Calculated properties

Task: estimate the LDA result for MgPb2S3 (#164) (remark: without LO-TO splitting).
Answer: top zone-centre optical mode 283 1/cm

Task: estimate the PET-MAD-S 1.6 (machine-learned potential) result for SnCuAg2 (#119) (remark: doubtful: it relaxed to a cell whose proportions differ from the given one's by over 8%; without LO-TO splitting).
Answer: top zone-centre optical mode 154 1/cm

Q: What does r²SCAN give for ordered Hf0.25Ti0.75C (#123) (remark: without LO-TO splitting)?
A: The top zone-centre optical mode is 705 1/cm.

Q: What does PET-OMAD-S (machine-learned potential) give for ordered Hg0.5Zn0.5S (#160) (remark: without LO-TO splitting)?
A: The top zone-centre optical mode is 323 1/cm.

Task: estimate the EAM (force field) result for gamma-AlTi (#123) (P = 15 GPa) (remark: without LO-TO splitting).
Answer: top zone-centre optical mode 364 1/cm

Q: What does SevenNet-0 (machine-learned potential) give for WHfC (#156) (remark: without LO-TO splitting)?
A: The top zone-centre optical mode is 528 1/cm.

Q: What does GGA-PBEsol give for Nb2TaVC4 (#119) (remark: without LO-TO splitting)?
A: The top zone-centre optical mode is 684 1/cm.

Task: estimate the GGA-PBEsol result for zinc blende CdTe ((001) plane strained biaxially by +3%) (remark: without LO-TO splitting).
Answer: top zone-centre optical mode 139 1/cm
In experiments on unstrained CdTe (F-43m), the highest zone-centre phonon is 141 cm⁻¹ (Raman scattering).